Calculated properties

We ran B3PW91 on orthorhombic SrCu₂SiTe₄ (I222) and found that its mean atomic volume is 29.9 Å³/atom. We ran r2SCAN on Ba2GeO4 (I4/mmm) and found that its mean atomic volume is 14.9 Å³/atom. When trigonal In₃BN₂P₂ (P3m1) (at p = 6 GPa) is calculated with AM05, the mean atomic volume is 16.2 Å³/atom. We ran r2SCAN on cubic Ca₃ZnO (Pm3̄m) and found that its mean atomic volume is 22.2 Å³/atom. When tetragonal Mg₆GaAl (P4/mmm) is calculated with HSEsol, the mean atomic volume is 20.3 Å³/atom. We ran PET-OMat-S (machine-learned potential) on triclinic CuAg₃Si₂Se₆ (P1) and found that its mean atomic volume is 24.4 Å³/atom. When CaLaAuSSe2 (Cmcm) is calculated with WC, the mean atomic volume is 23.9 Å³/atom. As measured, KO3Cl (P21/m) has a volume of 17.05 Å³/atom (diffraction). We ran PET-MAD-S 1.6 (machine-learned potential) on monoclinic KO₃Cl and found that its mean atomic volume is 17.1 Å³/atom. Experimentally, Gd2O3 (Ia-3) has a volume of 15.70 Å³/atom (diffraction). When hexagonal Gd₂O₃ (P6₃/mmc) is calculated with HSE06, the mean atomic volume is 16.0 Å³/atom. Experimentally, Ti3Ni4 (R-3) at ambient pressure has a volume of 13.03 Å³/atom (293 K, diffraction). When Ti3Ni4 (R-3) (at 12 GPa) is calculated with MACE-MPA-0 (machine-learned potential), the mean atomic volume is 12.3 Å³/atom. When tetragonal Hf₂Pb (I4/mcm) is calculated with r2SCAN, the mean atomic volume is 22.9 Å³/atom. We ran r2SCAN on Co5In2Ni (R3m) (+1% biaxial strain in the (10-10) plane) and found that its mean atomic volume is 13.7 Å³/atom. When trigonal FeC₆Ge₂N₆ (P3̄) (at p = 1 GPa) is calculated with rev-vdW-DF2 (remark: doubtful: the cells may differ in a second way, such as a distortion that only some of them made, so their differences needn't come from the stated change), the mean atomic volume is 14.4 Å³/atom. We ran PBEsol on monoclinic La₄Ru₄AlGa (C2) and found that its mean atomic volume is 21.2 Å³/atom. When cubic Ni₂GeS₄ (Fd3̄m) (+1.5% (001) biaxial strain) is calculated with PBEsol, the mean atomic volume is 16.4 Å³/atom. We ran PBEsol on CdN4H8Cl2 (C2/m) and found that its mean atomic volume is 10.0 Å³/atom. We ran r2SCAN on Pb2SnNbO6 (P4/mmm) and found that its mean atomic volume is 13.6 Å³/atom. When Mn3Ir (Pm-3m) is calculated with LDA (remark: doubtful), the mean atomic volume is 11.1 Å³/atom. We ran r2SCAN on rhombohedral YAgO₃ (R3̄c) and found that its mean atomic volume is 12.5 Å³/atom. When monoclinic HFeOSe (Pm) (-3% (010) biaxial strain) is calculated with PET-OMat-S (machine-learned potential) (remark: doubtful: it relaxed to a cell whose proportions differ from the given one's by over 8%), the mean atomic volume is 14.5 Å³/atom. We ran CHGNet 0.3.0 (machine-learned potential) on rhombohedral AgCuCl₆ (R3̄) (at p = 1.5 GPa) and found that its mean atomic volume is 21.0 Å³/atom. When monoclinic Hf₄ZrS₈Te₂ (C2/m) (at p = 0.5 GPa) is calculated with r²SCAN+D3(BJ), the mean atomic volume is 24.2 Å³/atom. When rhombohedral RbZnCdBO₃Cl₂ (R3) (at p = 0.5 GPa) is calculated with PET-MAD-S 1.6 (machine-learned potential), the mean atomic volume is 23.0 Å³/atom. When rhombohedral Hf₂GaC (R3m) (at p = 2 GPa) is calculated with PET-OMat-S (machine-learned potential), the mean atomic volume is 16.3 Å³/atom.